Computed values

Formula & Symmetry & System & experiment & Method & Remark & Result \\
\hline
Na6PBi & P-6m2, hexagonal & - & - & PET-OMAD-S (machine-learned potential) & without LO-TO splitting & highest-frequency Γ mode without LO–TO splitting 214 1/cm \\
Hg2Ta2O7 & Fd-3m & - & - & MACE-MPA-0 (machine-learned potential) & - & isotropic aggregate VP 4.974 km s⁻¹; aggregate shear-wave velocity VS 2.630 km s⁻¹; Debye temperature from elastic wave velocities 366.9 K \\
copper cadmium tin oxide Cu2CdSnO4 & P-3m1, trigonal & under 20 GPa pressure & - & r2SCAN meta-GGA & - & density of states at the Fermi level 0.253 states/eV per atom; DOS spin polarization near EF -71.90 %; maximum local spin moment 0.166 Bohr magnetons \\
ordered InP0.5As0.25Sb0.25 & P-4m2, tetragonal & - & - & PET-OMat-S (machine-learned potential) & - & energy relative to the Pmm2 ordering 2.077 meV atom⁻¹ \\
AlGaNP & R3m, rhombohedral & under 5 GPa pressure & - & r2SCAN meta-GGA & - & ΔV/V -3.684 % \\
chromium oxide Cr2O3 & R-3c, rhombohedral & biaxial ε∥ = -0.5%, (0001) plane & - & LAK & - & total magnetic moment per atom 0.00 Bohr magnetons per atom \\
cobalt platinum silicide CoPtSi2 & P21, monoclinic & -3% biaxial (001) strain at constant perpendicular cell length & - & DFT (PBE) & doubtful & E_strain 33.67 meV atom⁻¹ \\
Sc2GeSiO7 & Cm, monoclinic & under 4 GPa pressure & - & PBE0 & - & calculated electronic band gap 7.28 eV \\
ordered CdSe0.5Te0.5 & R-3m, rhombohedral & - & - & DFT (PBE) & - & calculated density 6.824 g/cm³; nearest-neighbor distance averaged over all atoms 2.938 Å; cell parameter a 4.175 Å; c 20.86 Å; Cd-site bond length averaged over the 6 nearest neighbours 2.974 Å \\
cesium strontium chloride CsSrCl3 & Cm, monoclinic & - & - & GW (G0W0 from PBE) & - & calculated lowest direct bandgap 7.770 eV \\
Ge2SSe & R-3m & at 1 GPa & - & DFT (PBEsol) & - & average volume per atom 20.0 Å³ per atom \\
tungsten nitride WN & P63mc, hexagonal & -3.6% biaxial (0001) strain at constant perpendicular cell length & - & DFT (PBEsol) & without LO-TO splitting & highest-frequency Γ mode without LO–TO splitting 816 1/cm \\
SrCuOS & Pm & -2% uniaxial strain along [100] & - & DFT-LDA & - & cell parameter a 6.248 Å; lattice constant b 3.384 Å; c 6.473 Å; calculated density 4.976 g/cm³; nearest-neighbor distance averaged over all atoms 2.104 Å; minimum first-shell coordination distance d_min of S 2.139 Å \\
Sb3As & R-3m, rhombohedral & biaxial ε∥ = +3%, (0001) plane & - & DFT (PBE) & without LO-TO splitting & highest-frequency Γ mode without LO–TO splitting 165 1/cm \\
ordered Al0.5In0.5N & P3m1, trigonal & - & - & RPBE & - & E_f -0.36 eV per atom \\
NaRbHI & P4mm, tetragonal & uniaxial strain ε = -1% along [001] & - & SevenNet-0 (machine-learned potential) & - & E_strain 0.231 meV atom⁻¹; uniaxial stress (tension positive) -0.213 GPa \\
strontium zirconium hafnium oxide Sr3ZrHf2O9 & P4/mmm, tetragonal & - & - & DFT (PBEsol) & - & average volume per atom 13.9 Å³ per atom \\
PtNbS2Se2 & Imm2, orthorhombic & - & - & DFT (PBEsol) & - & E_f -0.63 eV per atom \\
TaLi2AsO6 & P4/m, tetragonal & - & - & DFT (PBE) & doubtful & directionally averaged hole effective mass (harmonic mean) 1.884 m0 \\
ordered Sn0.5Ge0.5F4 & - & two-dimensional (2D) nanosheet & - & HSEsol & - & CBM depth below vacuum 6.25 eV \\
ordered ZnSiSe1.5Te1.5 & Cm, monoclinic & - & - & PET-OMat-S (machine-learned potential) & doubtful: it includes the strain energy of another functional's geometry & E_f -0.15 eV per atom \\
nickel gallium sulfide NiGa2S4 & C2/m, monoclinic & uniaxial strain ε = +1% along [010] & - & rev-vdW-DF2 & - & cell parameter a 6.255 Å; lattice constant b 3.650 Å; c 11.99 Å; calculated density 3.961 g/cm³; nearest-neighbor distance averaged over all atoms 2.284 Å; minimum first-shell coordination distance d_min of S 2.234 Å \\
ordered W0.5Mo0.5Se0.25Te1.75 & P3m1, trigonal & - & - & DFT (PBE) & - & calculated lowest direct bandgap 0.654 eV \\
ordered YRe2Si0.5Ge0.5C & Amm2, orthorhombic & biaxial ε∥ = +0.8%, (001) plane & - & SevenNet-0 (machine-learned potential) & - & average volume per atom 16.1 Å³ per atom \\
yttrium iron nickel selenide YFeNi4Se8 & F-43m, cubic & - & - & DFT (PBE) & - & density of states within about 0.4 eV of the Fermi energy 0.607 states/eV per atom; DOS spin polarization near EF 33.42 %; maximum local spin moment 2.886 Bohr magnetons \\
Zn4S3O & Cm, monoclinic & biaxial ε∥ = +1.2%, (010) plane & - & PET-OMAD-S (machine-learned potential) & - & average volume per atom 17.4 Å³ per atom \\
SrIBr & P4/nmm, tetragonal & - & - & PBE+D3 & - & average volume per atom 38.5 Å³ per atom \\
antiferrodistortive TiSrO3 & - & - & TiSrO3 (cubic perovskite, Pm-3m): highest zone-centre phonon 546.1 cm⁻¹ (single crystal, 300 K, FTIR reflectivity) & MACE-MPA-0+D3(BJ) (machine-learned potential) & without LO-TO splitting & highest-frequency Γ mode without LO–TO splitting 825 1/cm \\
PdAu4 intermetallic & C2/m, monoclinic & biaxial ε∥ = -1.5%, (010) plane & - & DFT (PBEsol) & doubtful & E_strain 3.639 meV atom⁻¹ \\
cubic RuSrO3 & - & - & RuSrO3 (perovskite, Pnma): ordered moment 1.4 μB (for Ru, neutron diffraction) & PW91 & - & density of states within about 0.2 eV of the Fermi energy 0.471 states/eV per atom; DOS spin polarization near EF -0.83 %; maximum local spin moment 1.101 Bohr magnetons \\
Ni2OSBr2 & Pmm2 & - & - & revTPSS & - & total magnetic moment per atom 0.09 Bohr magnetons per atom \\
ordered Sn0.25Si0.75 & Fmm2, orthorhombic & uniaxial strain ε = +3% along [001] & - & DFT (PBEsol) & - & E_strain 5.591 meV atom⁻¹; uniaxial stress (tension positive) 2.527 GPa \\